Simulation summary

Formula  Space group  System  Theory  Result  experimental value
Cr2VWO8  Immm  -  r2SCAN+U  density 6.30 g/cm³  -
LiScCuGa  F-43m, no. 216  -  HSE06 with spin-orbit coupling  excess of the least direct gap over the band gap by HSE06 with spin-orbit coupling 0.79 eV; narrowing of HSE06's band gap by spin-orbit coupling 0.01 eV  -
CsCuBrCl₂  I4/mcm, no. 140  -  r2SCAN+rVV10  net magnetic moment 0.0 μB/atom  -
schreibersite (triiron phosphide)  -  transition: Curie  PBE force theorem  Curie-Weiss temperature by the force theorem 1302 K; magnon bandwidth by the force theorem 526 meV; spin-wave stiffness by the force theorem 270 meV Å²  Curie-Weiss temperature = 781 K
BaAg2Cd(PO4)2  C2/m  no spin  r2SCAN meta-GGA  computed band gap 2.5 eV  -
Pb₂ZnF₆  Cmce, no. 64  -  HSE06 hybrid DFT  volume 14 Å³/atom  -
titanium tetrafluoride  Pmmn, no. 59  -  r2SCAN+rVV10  density 2.82 g/cm³; energy above competing phases 11 meV/atom; cohesive energy 5.33 eV/atom  TiF4 (Pnma): density = 2.798 g/cm³ (293.7 K), cohesive energy = 5.06 eV per atom (heats of formation)
SrMg₂Ge₂  I4/mmm, no. 139  -  r2SCAN meta-GGA  computed band gap 0.0 eV  -
calcium carbide  Pa-3, no. 205  -  GGA-PBE  density 2.12 g/cm³; energy above competing phases 89 meV/atom; cohesive energy 5.81 eV/atom  CaC2 (I4/mmm): density = 2.22 g/cm³ (specific gravity)
Ag3SO4  Fm-3m  -  DFT-LDA  formation energy -1.0 eV/atom  -
Cs₃CoO₃I  P2₁/m, no. 11  -  r2SCAN+U+rVV10  volume 31 Å³/atom  -
LiNi₂CuB₂  P6₂22, no. 180  pH: 7  a Pourbaix diagram (r2SCAN, with tabulated energies of ions and oxides)  driving force to decompose in water at pH 7 and 1.23 V 3.70 eV per atom; share of its atoms other than O and H that dissolve or leave as gas at pH 7 and 1.23 V 83 %; volume of the solids with oxygen that it turns into at pH 7 and 1.23 V, over its own 0.4  -
Li₃Lu₃Te₂O₁₂  P1, no. 1  -  HSE06 hybrid DFT  computed least direct gap 5.60 eV; density 7.29 g/cm³  -
N₃S₄Cl  Cmcm, no. 63  -  r2SCAN+D4  formation energy 0.3 eV/atom  -
NaFeIr₂O₈  P2/c, no. 13  -  r2SCAN+U  largest atomic moment 3.89 μB; magnetisation 0.00 T; lead of parallel spins over the best other order -33 meV per magnetic atom  -
Rb₂Co₂O₅  C2/m, no. 12  -  r2SCAN+U  net magnetic moment 0.0 μB/atom  -
TiVS₂  P6₃/mmc, no. 194  -  r2SCAN meta-GGA  net magnetic moment 0.0 μB/atom  -
NiOs₂Ir₂  I4/mmm, no. 139  without spin polarization  r2SCAN meta-GGA  formation energy 0.1 eV/atom  -
Cs₂TlScBr₆  Fm-3m, no. 225  -  r2SCAN+rVV10  bulk modulus 20 GPa  -
KNiCoF6  P2/m  -  r2SCAN+U  density 3.72 g/cm³; energy above competing phases 41 meV/atom  -
Cs₃TlBr₆  R-3c, no. 167  -  HSE06 hybrid DFT  computed least direct gap 2.29 eV  -
LuPdGa  P-62m, no. 189  -  r2SCAN meta-GGA  formation energy -0.9 eV/atom  -
BaY₂S₄  Pnma, no. 62  -  HSE06 hybrid DFT  volume 26 Å³/atom  -
FrCsTe  P-62m, no. 189  -  r2SCAN+rVV10  net magnetic moment 0.0 μB/atom  -